{"formula": "Ga3P2Sb", "sg": "I-4m2", "case": "-1.5% biaxial strain in the (110) plane", "xc": "GGA-PBE", "volume [Å3/atom]": 23.4}
{"formula": "PtCo7Si4", "sg": "Pmm2, No. 25", "xc": "SevenNet-0 (machine-learned potential)", "volume [Å3/atom]": 11.3}
{"formula": "wurtzite InSb", "case": "initial space group Cmc21", "xc": "PBE+D4", "volume [Å3/atom]": 35.0, "observed": "InSb (F-43m): volume = 34.12 Å³/atom (diffraction)"}
{"formula": "K6BiAs", "sg": "P4/mmm, No. 123", "xc": "MACE-MPA-0 (machine-learned potential)", "volume [Å3/atom]": 37.0}